DFT results

Q: What does PET-OMat-S (machine-learned potential) give for orthorhombic intermetallic LuCu6Al6 in Immm, #71 (-0.8% biaxial strain in the (001) plane)?
A: The volume is 14.2 Å3/atom.

Q: What does GGA-PBE give for zinc-blende AlAs in F-43m (on the lattice of GaAs)?
A: The calculated minimum direct band gap is 1.686 eV.
Experiment gives unstrained AlAs (zinc blende, F-43m) a smallest direct gap of 3.03 eV (300 K).

Task: estimate the DFT-LDA result for orthorhombic tungsten molybdenum sulfide W3MoS8 in Imm2, #44 (-4.5% uniaxial strain along [100], other dimensions held).
Answer: strain energy 31.65 meV/atom and uniaxial stress σ (positive in tension) -14.12 GPa

Task: estimate the LDA+U result for monoclinic manganese nickel fluoride MnNi3F8 in P2/m, #10 (-2.4% biaxial strain in the (001) plane).
Answer: largest single-site spin moment (m_max) 4.617 μ_B

Q: What does GGA-PBE give for hexagonal lanthanum oxide?
A: The calculated minimum direct band gap is 3.975 eV.
In the lab, La2O3 (C-form, Ia-3) shows an optical gap of 5.6 eV (film, onset of strong absorption, UV absorption edge).

Q: What does GGA-PBE give for half-Heusler TiCoSb in F-43m (+2.4% biaxial strain in the (111) plane)?
A: The unit-cell edge length a is 5.948 Å, the calculated density is 7.221 g/cc, the average nearest-neighbor distance is 2.503 Å, the shortest Co–neighbor distance in the first coordination shell is 2.482 Å, the longest Co–X distance (X = first-shell neighbor) is 2.606 Å and the ε_⊥ (normal to the (111) plane) is -1.864 %.
In the lab, unstrained TiCoSb (half-Heusler, MgAgAs type, F-43m) shows a = 5.882 Å (ceramic, 300 K, X-ray powder diffraction with Ge standard).

Task: estimate the GGA-PBE result for tetragonal lithium copper oxide Li3CuO3 in P42/mnm, #136.
Answer: E_form -1.51 eV per atom

Q: What does GGA-PBEsol give for rhombohedral calcium hafnium arsenide CaHfAs2 in R-3m, #166 (+1% biaxial strain in the (0001) plane)?
A: The volume is 22.3 Å3/atom.

Q: What does GGA-PBE give for a sheet of MoS2 (+3% biaxial strain in its plane) (remark: without LO-TO splitting)?
A: The highest phonon wavenumber at q = 0 (without LO–TO splitting) is 443 1/cm.

Task: estimate the RPBE result for trigonal ScInSiS in P3m1, #156 (remark: doubtful).
Answer: density of states within about 0.2 eV of the Fermi energy 0.154 states/eV per atom

Task: estimate the GGA-PBE result for rock-salt yttrium arsenide in Fm-3m, #225 (at 4.5 GPa).
Answer: unit-cell edge length a 5.719 Å, calculated density 5.817 g/cc, average nearest-neighbor distance 2.860 Å, shortest As–neighbor distance in the first coordination shell 2.860 Å, longest As–X distance (X = first-shell neighbor) 2.860 Å and volume strain ε_V -5.154 %
Experimentally, YAs (Fm-3m) at ambient pressure has a = 5.786 Å (diffraction). Experimentally, YAs (cubic, Fm-3m) at ambient pressure has a density of 5.59 g/cm³.

Q: What does GGA-PBEsol give for tetragonal intermetallic Fe2Pd in I4/mmm, #139 (on the lattice of Fe2Ni) (remark: doubtful)?
A: The magnetic moment per atom is 0.13 Bohr magnetons per atom.

Task: estimate the bond-order (force field) result for wurtzite gallium arsenide in P63mc, #186 (-0.75% uniaxial strain along [0001]).
Answer: volume 22.6 Å3/atom
Measurements on unstrained GaAs (F-43m) find a volume of 22.59 Å³/atom (diffraction).

Q: What does HSE give for trigonal silver tin fluoride Ag2SnF6 in P-31m, #162?
A: The calculated band-gap energy is 3.20 eV.

Q: What does GGA-PBEsol give for trigonal rubidium gallium vanadium fluoride Rb4GaVF12 in P-3m1, #164 (+1.5% uniaxial strain along [0001])?
A: The lowest zone-center optical phonon frequency (negative if imaginary) is 33.17 1/cm.

Q: What does SCAN give for orthorhombic intermetallic CoPd in Pmm2, #25 (spins alternating (010) planes) (remark: doubtful: it includes the strain energy of another functional's geometry)?
A: The energy relative to the ferromagnetically initialized state is 234.0 meV per Co atom.

Task: estimate the GGA-PBE result for trigonal WReSe2Te2 in P3m1, #156.
Answer: magnetic moment per atom 0.14 Bohr magnetons per atom

Task: estimate the r²SCAN result for tetragonal barium strontium zirconium oxide BaSrZr2O6 in P4/mmm, #123 (at 6 GPa).
Answer: volume strain ε_V -3.323 %

Task: estimate the GGA-PBE result for monoclinic intermetallic PtPd2Cd in C2/m, #12 (+2.25% biaxial strain in the (100) plane).
Answer: density of states within about 0.2 eV of the Fermi energy 0.842 states/eV per atom and mean Fermi speed 3.261 10⁵ m/s

Task: estimate the GGA-PBEsol result for rhombohedral hafnium zirconium oxide Hf2Zr3O10 in R-3m, #166 (at 6 GPa).
Answer: unit-cell edge length a 3.544 Å, cell length c 43.40 Å, calculated density 8.344 g/cc, average nearest-neighbor distance 2.162 Å, shortest O–neighbor distance in the first coordination shell 2.150 Å and longest O–X distance (X = first-shell neighbor) 2.188 Å

Q: What does r²SCAN give for rhombohedral manganese selenide in R-3m, #166 (+2% biaxial strain in the (0001) plane)?
A: The magnetic moment per atom is 0.00 Bohr magnetons per atom.

Q: What does PET-OMat-S (machine-learned potential) give for orthorhombic In2GaSbAs2 in Imm2, #44?
A: The Voigt–Reuss–Hill shear modulus is 26.05 GPa, the polycrystalline Young's modulus (Hill) is 65.98 GPa, the Poisson's ratio ν_H in the Hill approximation is 0.266, the Vickers hardness (empirical model) is 3.934 GPa, the polycrystalline longitudinal sound velocity is 3.920 km s⁻¹ and the polycrystalline shear wave velocity is 2.212 km s⁻¹.

Q: What does SevenNet-0 (machine-learned potential) give for monoclinic strontium hafnium ruthenium oxide Sr2HfRuO6 in C2/m, #12?
A: The volume is 13.2 Å3/atom.

Q: What does PBE+U give for CsRb3Co2O5 in C2/c?
A: The E_form is -1.52 eV per atom.

Q: What does WC give for cubic intermetallic CoTi2 in Fm-3m, #225?
A: The volume is 15.7 Å3/atom.
As measured, CoTi2 (Fd-3m) has a volume of 12.70 Å³/atom (diffraction).

Task: estimate the GGA-PBE result for scheelite strontium tungstate (remark: doubtful: it includes the strain energy of another functional's geometry).
Answer: E_form -2.65 eV per atom
As measured, it has a formation enthalpy of -393 kcal/mol (298 K).

Q: What does r²SCAN give for α-Zr in P63/mmc (-1.2% biaxial strain in the (0001) plane) (remark: without LO-TO splitting)?
A: The highest phonon wavenumber at q = 0 (without LO–TO splitting) is 149 1/cm.

Q: What does PBE+D3(BJ) give for rhombohedral indium gallium oxide In3GaO6 in R3, #146?
A: The calculated band-gap energy is 1.26 eV.

Q: What does AM05 give for trigonal tantalum niobium carbide TaNbC in P3m1, #156?
A: The density of states within about 0.2 eV of the Fermi energy is 0.306 states/eV per atom and the mean Fermi speed is 3.455 10⁵ m/s.

Q: What does PBEsol+D3(BJ) give for rhombohedral magnesium iodide in R-3m, #166 (+3% biaxial strain in the (0001) plane)?
A: The calculated band-gap energy is 2.81 eV.

Q: What does GGA-PBE give for In4Sb3P in P-43m?
A: The Voigt–Reuss–Hill shear modulus is 20.72 GPa, the polycrystalline Young's modulus (Hill) is 53.17 GPa, the elastic stiffness c11 is 59.77 GPa, the elastic stiffness c12 is 31.37 GPa, the elastic stiffness c44 is 26.69 GPa and the Poisson's ratio ν_H in the Hill approximation is 0.283.

Q: What does r²SCAN give for orthorhombic cobalt palladium boride Co3PdB2 in Fmm2, #42 (no spin) (remark: doubtful)?
A: The density of states within about 0.4 eV of the Fermi energy is 1.234 states/eV per atom.